First-principles data

We ran rVV10 on C₅H₇N₁₁O₆ [P1̄] (pressurized to 1 GPa) and found that its lattice constant a is 6.536 Å, its lattice constant b is 7.129 Å, its lattice constant c is 11.86 Å, its density is 1.950 g/cm³, its mean distance to the nearest neighbour is 1.186 Å and its shortest distance from H to its first shell of neighbours is 1.023 Å. Experiment gives C5H7N11O6 (P-1) a = 6.843, b = 7.191, c = 12.012 Å (single crystal, 150 K, single-crystal X-ray diffraction, on the paper's own axes).

We ran DFT (LDA) on epsilon-Au₃In and found that its density of states within about 0.2 eV of the Fermi level is 0.306 states/eV per atom.

When ZrS₂Br₂ [C2/m] is calculated with HSE06+D3, the calculated smallest direct gap is 2.421 eV.

We ran rVV10 on C₅₂H₄₆O₄ [P1̄] (pressurized to 4 GPa) and found that its volume is 7.8 Å³ per atom. As measured, C52H46O4 (P-1) at ambient pressure has a volume of 9.51 Å³/atom (100 K, diffraction).